DFT results

[r2SCAN] orthorhombic ordered PbSi0.25Ge0.75 [Pmm2, No. 25] (remark: without LO-TO splitting): highest zone-center phonon frequency = 397 cm⁻¹
[rVV10] trigonal ordered HfS0.5Se1.5 [P-3m1, No. 164]: calculated smallest direct gap = 0.637 eV [observed: HfS0.5Se1.5 (alloy, P-3m1): band gap 1.35 eV (300 K, optical absorption edge)]
[rVV10] monoclinic LaY2F3At6 [Cm, No. 8]: formation energy = -2.36 eV per atom
[DSH] tetragonal Cd5S2SeTe2 [I-4m2, No. 119]: calculated band gap = 1.63 eV
[r²SCAN+SOC] orthorhombic CoNiAgIr [Pmm2, No. 25], ε_[010] = -1%, uniaxial: calculated band gap = 0.00 eV
[HISS] tetragonal GaP (gallium(III) phosphide) [I4mm, No. 107]: calculated band gap = 0.00 eV [observed: GaP (zincblende, F-43m): band gap 2.27 eV (300 K, indirect)]
[PET-OMat-S (machine-learned potential)] monoclinic Au2Ga2TeSe3 [C2, No. 5]: highest zone-centre vibration of the computed cell = 218.5 cm⁻¹
[r2SCAN] monoclinic CsRbIn2Br6 [Cm, No. 8]: calculated band gap = 3.09 eV
[r2SCAN] cubic YAu2Al [Fm-3m, No. 225]: lowest optical phonon at the zone centre (negative if imaginary) = 63.29 cm⁻¹
[HSE06+BSE] cubic CsLiSeO4 [F-43m, No. 216]: binding energy of the lowest direct exciton = 2.546 eV, energy of the lowest bright exciton = 5.198 eV, refractive index at 589 nm with excitons = 1.632
[PET-OMat-S (machine-learned potential)] rhombohedral GaAl2B2P5 [R3m, No. 160], fixed GaAl2B2As5 cell (remark: without LO-TO splitting): highest zone-center phonon frequency = 679 cm⁻¹
[PET-OMat-S (machine-learned potential)] orthorhombic NiZnAl [Imma, No. 74]: volume = 15.1 Å³ per atom